Computed values

According to PBE, GaAgAsCl (I2_12_12_1) has a bulk modulus of 23 GPa. At the PBE level, delta2-molybdenum mononitride shows a bulk modulus of 337 GPa. As measured, MoN (P63mc) has a bulk modulus of 345 GPa (powder, synchrotron X-ray diffraction in a diamond anvil cell). According to MACE-MPA-0 (machine-learned potential), β-SrBr2 (Fm-3m) has a bulk modulus of 28 GPa. At the PET-OMat-S (machine-learned potential) level, ScIn4SbAs5N (P3m1) shows a bulk modulus of 46 GPa. According to r2SCAN, Sn2Ir (Fm-3m) has a bulk modulus of 129 GPa. At the r2SCAN level, cubic MoBaO3 shows a bulk modulus of 194 GPa. According to optB88-vdW, osmium trioxide (OsO3) (Pm-3m) has a bulk modulus of 235 GPa. At the PBEsol level, face-centered cubic copper shows a bulk modulus of 170 GPa. Measurements on it find a bulk modulus of 142 GPa (isothermal).